Simulation summary

Rb2K2MgBi2 (R-3m, #166) by GAM -> average volume per atom 54 Å³/atom
YZr4Mn5 (P4/mmm) by PET-OMat-S (machine-learned potential) -> average volume per atom 17 Å³/atom
Be2CdSe3 (Cc) by PET-OMAD-S+D3(BJ) (machine-learned potential) -> average volume per atom 19 Å³/atom
InCo4NiSe8 (F-43m, #216) by PET-OMat-S (machine-learned potential) -> average volume per atom 19 Å³/atom
Ti3TaTl2C2 (P3m1, #156), under 3 GPa pressure by HSE -> average volume per atom 15 Å³/atom
InYAl2N4 (P3m1), +1.5% biaxial strain in the (0001) plane by GGA-PBEsol -> average volume per atom 14 Å³/atom
VCo3 (P63/mmc), -3% biaxial strain in the (10-10) plane by r²SCAN -> average volume per atom 10 Å³/atom; vs experiment: unstrained VCo3 (P6/mmm): volume = 11.21 Å³/atom (diffraction)
LaBiTe (P4/nmm, #129) by vdW-DF-cx -> average volume per atom 32 Å³/atom
IrCo4Al2 (R3m, #160) by MACE-MPA-0 (machine-learned potential) -> average volume per atom 13 Å³/atom
ZnPbGe4N2 (P-6m2, #187) by optB88-vdW -> average volume per atom 19 Å³/atom
Lu4CO3 (Cmmm, #65) by MACE-MPA-0 (machine-learned potential) -> average volume per atom 13 Å³/atom
BaCa2NP (P4/mmm, #123), under 6 GPa pressure by r²SCAN -> average volume per atom 23 Å³/atom
HfO3 (Cmcm, #63), -1% (010) biaxial strain by r2SCAN+D3(BJ) -> average volume per atom 11 Å³/atom
InAlS3 (Pm-3m, #221) by SevenNet-0 (machine-learned potential) -> average volume per atom 21 Å³/atom
Zr8Co3Cu (C222, #21), -0.5% (010) biaxial strain by vdW-DF2 -> average volume per atom 20 Å³/atom
La2OSeF2 (R-3m, #166), under 8 GPa pressure by r²SCAN -> average volume per atom 17 Å³/atom
Ta3W3Ti2 (Immm, #71), under 16 GPa pressure by HSE12 -> average volume per atom 16 Å³/atom
Y8Se3 (R-3m, #166) by GGA-PBEsol -> average volume per atom 28 Å³/atom
In8N2AsP3Sb2 (C2, #5) by SevenNet-0 (machine-learned potential) -> average volume per atom 26 Å³/atom
NaLiGeTeO6 (R3), -1% biaxial strain in the (0001) plane by HSE -> average volume per atom 12 Å³/atom
TaW6Ti (P4/mmm, #123) by GGA-PBEsol -> average volume per atom 16 Å³/atom
HfMn2P2 (I4/mmm, #139) by LDA -> average volume per atom 13 Å³/atom
Cs3RhClF5 (Cm, #8) by r²SCAN -> average volume per atom 27 Å³/atom
CuGa4AlTe8 (P-42m, #111) by GGA-PBEsol -> average volume per atom 29 Å³/atom
Pb3SnTe4 (C2/m, #12), -1% (001) biaxial strain by GGA-PBEsol -> average volume per atom 32 Å³/atom
AsOF (P21/c) by HSE06+D3(BJ) -> average volume per atom 16 Å³/atom
Cu2B2S3Se (Pc) by HSE -> average volume per atom 15 Å³/atom
Co3Sn2Sb (P4/mmm, #123) by PET-OMat-S (machine-learned potential) -> average volume per atom 16 Å³/atom
Cu2ZnGeS2Te2 (C2, #5) by SevenNet-l3i5+D3(BJ) (machine-learned potential) -> average volume per atom 22 Å³/atom
Sc2Al3BN6 (R3), +3% biaxial strain in the (0001) plane by MACE-MPA-0 (machine-learned potential) -> average volume per atom 11 Å³/atom
LuPt5As (P4/mmm, #123) by GGA-PBEsol -> average volume per atom 16 Å³/atom
Zr6CrAs2 (P-62m, #189), under 20 GPa pressure by SevenNet-0 (machine-learned potential) -> average volume per atom 18 Å³/atom